First-principles data

[RPBE] Ta9Co2S6 (P-62m), -0.75% biaxial strain in the (0001) plane: near-Fermi-level density of states (DOS, window half-width ≈ 0.4 eV) = 0.521 states/eV per atom
[PBE+D3(BJ)] Ta4OSe7 (P3m1, #156) (remark: doubtful): near-Fermi-level density of states (DOS, window half-width ≈ 0.4 eV) = 0.651 states/eV per atom
[DFT-PBEsol] Zn13Na (Fm-3c, #226): near-Fermi-level density of states (DOS, window half-width ≈ 0.4 eV) = 0.158 states/eV per atom
[DFT-PBEsol] Ge3Si3C (Cm, #8), -2% strain applied along the [001] axis: near-Fermi-level density of states (DOS, window half-width ≈ 0.4 eV) = 0.076 states/eV per atom
[DFT-PBE] Al10W3NbTi2 (P4mm, #99), biaxial ε∥ = +3%, (110) plane: near-Fermi-level density of states (DOS, window half-width ≈ 0.4 eV) = 0.521 states/eV per atom
[DFT-r2SCAN] Mg2GeO2Te2 (Cm): near-Fermi-level density of states (DOS, window half-width ≈ 0.4 eV) = 0.089 states/eV per atom
[PW91] VScMg2 (Pmmm, #47), treated as non-magnetic: near-Fermi-level density of states (DOS, window half-width ≈ 0.4 eV) = 1.447 states/eV per atom, energy relative to the ferromagnetically initialized configuration = 389.6 meV per V atom
[DFT-PBEsol] Chevrel-phase Mo6LiSe8, (0001) in-plane biaxial strain of -4.5%, no out-of-plane cell relaxation: near-Fermi-level density of states (DOS, window half-width ≈ 0.4 eV) = 0.485 states/eV per atom, strain-induced change in total energy = 37.23 meV per atom, mean in-plane stress σ∥ (positive = tensile) = -7.709 GPa
[PBE+D3(BJ)] HfSeTe (P21/m, #11): near-Fermi-level density of states (DOS, window half-width ≈ 0.4 eV) = 0.197 states/eV per atom, energy relative to the P3m1 ordering = 6.549 meV per atom
[DFT (LDA)] AlGa2B3N6 (P3m1, #156): near-Fermi-level density of states (DOS, window half-width ≈ 0.4 eV) = 0.294 states/eV per atom
[DFT-PBEsol] Sn4CuAg11 (Fmm2, #42), biaxial ε∥ = -3%, (010) plane: near-Fermi-level density of states (DOS, window half-width ≈ 0.4 eV) = 0.253 states/eV per atom
[DFT-PBEsol] V2Nb2Ta2C5N (Pm, #6), biaxial ε∥ = -2%, (001) plane: near-Fermi-level density of states (DOS, window half-width ≈ 0.4 eV) = 0.485 states/eV per atom, strain-induced change in total energy = 10.05 meV per atom, mean in-plane stress σ∥ (positive = tensile) = -7.203 GPa
[DFT-r2SCAN] Nb4CN3 (P3m1), P3m1 order with 25% unlike pairs: near-Fermi-level density of states (DOS, window half-width ≈ 0.4 eV) = 0.391 states/eV per atom, energy relative to the P-6m2 ordering = -32.52 meV per atom
[revPBE] Zr2CN (C2/m, #12), -0.8% strain applied along the [010] axis: near-Fermi-level density of states (DOS, window half-width ≈ 0.4 eV) = 0.281 states/eV per atom
[DFT-r2SCAN] Ti4PtNi3Si4 (Pm), -2.4% biaxial strain in the (001) plane (remark: doubtful: the average over energy may be far from the value at the Fermi level itself, and can even change the other way): near-Fermi-level density of states (DOS, window half-width ≈ 0.4 eV) = 0.433 states/eV per atom
[DFT-PBEsol] Fe3Y (R-3m, #166), biaxial ε∥ = -1%, (0001) plane: near-Fermi-level density of states (DOS, window half-width ≈ 0.4 eV) = 1.043 states/eV per atom, spin polarization ratio near the Fermi energy = -11.63 %, largest on-site spin moment = 1.906 μB, strain-induced change in total energy = 2.082 meV per atom, mean in-plane stress σ∥ (positive = tensile) = -2.286 GPa [observed: unstrained Fe3Y (R-3m): ordered moment 1.77 μB (polycrystal, for Fe, 2 K, mean over Fe sites)]
[DFT-r2SCAN] Ni3GeSi2 (Pm, #6), -2% strain applied along the [001] axis: near-Fermi-level density of states (DOS, window half-width ≈ 0.4 eV) = 0.292 states/eV per atom
[DFT-PBEsol] PbSiGe2 (Cm, #8), in the unit cell of SnSiGe2: near-Fermi-level density of states (DOS, window half-width ≈ 0.4 eV) = 0.152 states/eV per atom
[DFT-PBE] manganese aluminum boride MAB phase (Cmmm, #65), treated as non-magnetic: near-Fermi-level density of states (DOS, window half-width ≈ 0.4 eV) = 0.616 states/eV per atom, energy difference ΔE with respect to the ferromagnetically initialised state = 7.48 meV per Mn atom
[rev-vdW-DF2] ReMo2NbS8 (P3m1, #156): near-Fermi-level density of states (DOS, window half-width ≈ 0.4 eV) = 0.397 states/eV per atom, spin polarization ratio near the Fermi energy = 6.27 %, largest on-site spin moment = 0.284 μB
[DFT-PBEsol] Mn5C2 (C2/c), +3% biaxial strain in the (001) plane, other dimensions held: near-Fermi-level density of states (DOS, window half-width ≈ 0.4 eV) = 1.165 states/eV per atom, strain-induced change in total energy = 34.32 meV per atom, mean in-plane stress σ∥ (positive = tensile) = 20.04 GPa
[DFT (LDA)] VSe4 (C2/c, #15): near-Fermi-level density of states (DOS, window half-width ≈ 0.4 eV) = 0.324 states/eV per atom
[DFT-r2SCAN] Pb3SnRu2O9 (P4/mmm): near-Fermi-level density of states (DOS, window half-width ≈ 0.4 eV) = 0.198 states/eV per atom, spin polarization ratio near the Fermi energy = -61.12 %, largest on-site spin moment = 1.093 μB
[DFT (LDA)] TaW3S4Se4 (P3m1, #156), biaxial ε∥ = +1.6%, (0001) plane: near-Fermi-level density of states (DOS, window half-width ≈ 0.4 eV) = 0.188 states/eV per atom